Ti$_7$WN$_8$ in Fm-3m, #225
functional: PBEsol
formation energy: -1.7 eV/atom

spinel MnRh$_2$O$_4$
functional: r2SCAN+U
highest vibration at Γ, without the longitudinal shift: 602 cm⁻¹

MnSnGeO$_6$ in P312, #149
functional: r2SCAN+U
magnetic moment: 0.0 μB/atom

ordered Hf$_{0.5}$Ti$_{0.5}$O$_2$ in P2$_1$/c, #14
functional: r²SCAN
static dielectric constant: 30
experimental value: Hf0.5Ti0.5O2 (alloy, Pbcn): static permittivity 33 (293 K, dielectric measurement at 1 kHz)

Al$_4$SiC$_2$ in Fd-3m, #227
functional: r²SCAN
formation energy: -0.1 eV/atom

LaAcAl$_2$O$_6$ in Fm-3m, #225, temperature: 300
functional: Boltzmann equation in r2SCAN
mean lattice thermal conductivity at 300 K by the Boltzmann equation in r2SCAN: 9.02 W/(m K)
lattice thermal conductivity in r2SCAN at 300 K in the worst direction: 9.00 W/(m K)
ratio of the best direction's lattice thermal conductivity to the worst's at 300 K by the Boltzmann equation in r2SCAN: 1.00
mean width of the phonons, as a share of their frequency, at 300 K by the Boltzmann equation in r2SCAN: 2.20 %
share of the lattice thermal conductivity that is tunnelling between modes at 300 K by the Boltzmann equation in r2SCAN: 7.00 %

K3WN3 in Cmcm, (100) surface
functional: r²SCAN
surface energy: 0.5 J/m2

V$_3$S in I-42m, #121
functional: r²SCAN
bulk modulus: 213 GPa